{"compound": "MgAgAsO4", "space_group": "Cmcm", "method": "DFT-PBEsol", "total (electronic + ionic) dielectric constant": 12.3}
{"compound": "cubic Cu3PSe4", "space_group": "P-43m", "method": "DFT-r2SCAN", "crystal density [g cm⁻³]": 5.436, "average nearest-neighbor distance ⟨d_NN⟩ [angstrom]": 2.349, "unit cell dimension a [angstrom]": 5.476, "average of the 4 shortest interatomic distances from the P site [angstrom]": 2.326}
{"compound": "MgZn7S6O2", "space_group": "P3m1", "method": "DFT-PBEsol", "B_0 [GPa]": 87}
{"compound": "CaMgAuAl", "space_group": "Cmc21", "method": "PET-OMat-S (machine-learned potential)", "B_0 [GPa]": 54}
{"compound": "A15 Ti3Ir", "space_group": "Pm-3n", "system": "+3.6% biaxial strain in the (001) plane, other dimensions held", "method": "SevenNet-l3i5 (machine-learned potential)", "remark": "without LO-TO splitting", "highest Γ-point phonon frequency [cm^-1]": 309}
{"compound": "cubic ordered Mg0.5Cd0.5Al2O4", "space_group": "F-43m", "method": "DFT-r2SCAN", "minimum optical phonon frequency ω_min at the Γ point (imaginary modes negative) [cm^-1]": 166.8}
{"compound": "Zn2GaAl2", "space_group": "P2/m", "method": "DFT-PBEsol", "remark": "doubtful: it relaxed to a cell whose proportions differ from the given one's by over 8%", "formation energy [eV/atom]": 0.10}
{"compound": "cubic Ta3Ru", "space_group": "Pm-3n", "method": "HSEsol+SOC", "cell volume per atom [Å3/atom]": 16.5}
{"compound": "orthorhombic ScTi3N4", "space_group": "Cmmm", "method": "DFT-PBEsol", "minimum optical phonon frequency ω_min at the Γ point (imaginary modes negative) [cm^-1]": 177.6, "electron-phonon coupling strength λ": 0.581, "average distance an electron travels between collisions at room temperature [nm]": 4.697}
{"compound": "trigonal ordered Cd0.5Zn0.5S", "space_group": "P3m1", "system": "biaxially strained by +2% in the (0001) plane, cell otherwise fixed", "method": "DFT-PBEsol", "calculated bandgap [eV]": 1.25}
{"compound": "orthorhombic ordered In0.2Al0.8N", "space_group": "Imm2", "system": "-1% (001) biaxial strain", "method": "DFT-PBEsol", "remark": "without LO-TO splitting", "highest Γ-point phonon frequency [cm^-1]": 779}
{"compound": "ScAuGe", "space_group": "F-43m", "method": "DFT-r2SCAN", "cell volume per atom [Å3/atom]": 20.2, "lab value": "ScAuGe (P63mc): volume 18.34 Å³/atom (diffraction)"}
{"compound": "monoclinic ZrSnSSe3", "space_group": "Cm", "method": "evGW0@r2SCAN", "calculated bandgap [eV]": 1.51}
{"compound": "ZrPt5", "space_group": "Cmmm", "method": "HSEsol", "density of states N(E) averaged over approximately E_F ± 0.2 eV [states/eV per atom]": 0.498}
{"compound": "tetragonal Cs2GaF5", "space_group": "P4/mmm", "method": "PET-MAD-S 1.6 (machine-learned potential)", "cell volume per atom [Å3/atom]": 21.3}
{"compound": "ZrNi2Hg3", "space_group": "P6/mmm", "method": "HSE03", "density of states N(E) averaged over approximately E_F ± 0.2 eV [states/eV per atom]": 0.569}